DFT results

GGA-PBEsol run on zinc-blende aluminum antimonide, (001) in-plane biaxial strain of +1.5% finished: compression modulus = 51 GPa; vs expt.: unstrained AlSb (F-43m): bulk modulus 58.2 GPa
GGA-PBE run on rhombohedral Ga3Sr3SiGe2H3 (space group R3) (remark: doubtful) finished: conduction-band effective mass = 0.05 m₀
r²SCAN run on MoCu2Al (space group F-43m) (remark: doubtful) finished: formation energy per atom = 0.15 eV per atom
SCC-DFTB (tight binding) run on 3C-elemental silver finished: average volume per atom = 19.3 A^3/atom; vs expt.: volume 17.05 Å³/atom (293 K, diffraction)
CHGNet 0.3.0 (machine-learned potential) run on rhombohedral CoPtO2 (space group R-3m), (0001) in-plane biaxial strain of +1.5% finished: average volume per atom = 10.9 A^3/atom
WC run on EuGe2-type calcium disilicide finished: DOS within ~0.2 eV of E_F = 0.189 states/eV per atom, mean carrier speed at the Fermi energy = 6.528 10⁵ m/s, intraband plasma frequency ω_p (isotropic average) = 3.290 eV, in-plane Drude plasma frequency = 3.578 eV, c-axis Drude plasma frequency = 2.619 eV, orientationally averaged ρλ figure of merit = 31.96 10⁻¹⁶ Ω m²
HSE run on zinc-blende ZnTe, (110) in-plane biaxial strain of -0.5% finished: calculated E_g = 2.28 eV; vs expt.: unstrained ZnTe (F-43m): band gap 2.2 eV (approximate)
r²SCAN run on TaRuRhAl (space group P4mm) finished: product of resistivity and electron mean free path in the ab plane = 11.60 10⁻¹⁶ Ω m², ρλ along the c-axis = 9.032 10⁻¹⁶ Ω m²
MACE-MPA-0 (machine-learned potential) run on rhombohedral InBNSb (space group R3m) (remark: without LO-TO splitting) finished: maximum zone-center phonon frequency (no LO-TO splitting) = 650 cm^-1
EDIP (force field) run on wurtzite silicon carbide, (10-10) in-plane biaxial strain of -0.75% finished: average volume per atom = 10.3 A^3/atom; vs expt.: unstrained SiC (P63mc): volume 10.34 Å³/atom (diffraction)
PET-OMAD-S (machine-learned potential) run on InB2N3 (space group P3m1) finished: shear modulus (VRH average) = 114.0 GPa, Young's modulus E in the Hill approximation = 292.3 GPa, second-order elastic constant C11 = 323.1 GPa, second-order elastic constant C12 = 148.7 GPa, second-order elastic constant C13 = 124.3 GPa, second-order elastic constant C33 = 643.2 GPa
GGA-PBEsol run on tetragonal germania, (100) in-plane biaxial strain of +1.5% finished: longitudinal sound velocity v_l (polycrystalline) = 8.005 km s⁻¹, polycrystalline transverse sound velocity = 4.630 km s⁻¹, Debye temperature from elastic wave velocities = 720.8 K; vs expt.: unstrained GeO2 (rutile, P42/mnm): longitudinal speed of sound 8.56 km/s (298 K), transverse speed of sound 4.902 km/s (293 K, Hill average of single-crystal elastic constants, ultrasonic pulse), Debye temperature 773.3 K (293 K, from elastic constants, Hill average of single-crystal elastic constants, ultrasonic pulse)
WC run on rhombohedral NaNCO (space group R3m), (0001) in-plane biaxial strain of +2.4% finished: energy difference ΔE with respect to the unstrained lattice = 1.358 meV atom⁻¹, ⟨σ_∥⟩ (tension positive) = 0.815 GPa
GGA-PBE run on Ni2Si (space group I4/mmm) finished: formation energy per atom = -0.39 eV per atom; vs expt.: Ni2Si (orthorhombic, Pnma): formation enthalpy -34.1 kcal/mol (298 K)
PET-OMAD-S (machine-learned potential) run on tetragonal Ga2PBi (space group I-42d) finished: average volume per atom = 25.0 A^3/atom
GGA-PBEsol run on tetragonal CdMgTe2 (space group P-4m2) finished: average volume per atom = 33.8 A^3/atom
r²SCAN run on B1 scandium arsenide, (001) in-plane biaxial strain of +1.2% finished: electrical resistivity at 300 K = 19.6 μΩ cm; vs expt.: unstrained ScAs (Fm-3m): resistivity 219 μΩ cm (powder, 300 K, four-lead)
GGA-PBEsol run on L21 SnNi2Mg finished: average volume per atom = 14.1 A^3/atom; vs expt.: volume 14.17 Å³/atom (diffraction)
GGA-PBEsol run on hexagonal molybdenum phosphide finished: DOS within ~0.2 eV of E_F = 0.383 states/eV per atom, mean carrier speed at the Fermi energy = 6.318 10⁵ m/s, intraband plasma frequency ω_p (isotropic average) = 5.561 eV, in-plane Drude plasma frequency = 5.260 eV, c-axis Drude plasma frequency = 6.118 eV, orientationally averaged ρλ figure of merit = 10.97 10⁻¹⁶ Ω m²
r²SCAN+SOC run on WC-type zirconium monotelluride, -2.4% strain applied along the [0001] axis finished: DOS within ~0.2 eV of E_F = 0.149 states/eV per atom, energy difference ΔE with respect to the unstrained lattice = 6.080 meV atom⁻¹, longitudinal stress in uniaxial tension (+) or compression (−) = -3.406 GPa
GGA-PBEsol run on cubic MoNb (space group Pm-3m) finished: mass density = 9.618 g cm⁻³, average nearest-neighbor distance = 2.767 angstrom, unit-cell edge length a = 3.195 angstrom, ⟨d_NN⟩ (Mo site, 12-fold coordination) = 2.909 angstrom
HSE06@PBE run on sphalerite-type cadmium telluride, (001) in-plane biaxial strain of -0.5% finished: calculated direct gap E_g,dir = 1.442 eV; vs expt.: unstrained CdTe (zinc blende, F-43m): band gap 1.5 eV
GGA-PBEsol run on orthorhombic AgIrMoW (space group Pmm2) finished: mass density = 15.96 g cm⁻³, average nearest-neighbor distance = 2.747 angstrom, unit-cell edge length a = 2.750 angstrom, unit-cell edge length b = 4.462 angstrom, unit cell dimension c = 4.915 angstrom, ⟨d_NN⟩ (Ag site, 12-fold coordination) = 2.776 angstrom
PET-OMat-S (machine-learned potential) run on NiAs-type rhodium monotelluride finished: average volume per atom = 20.3 A^3/atom; vs expt.: volume 19.51 Å³/atom (diffraction)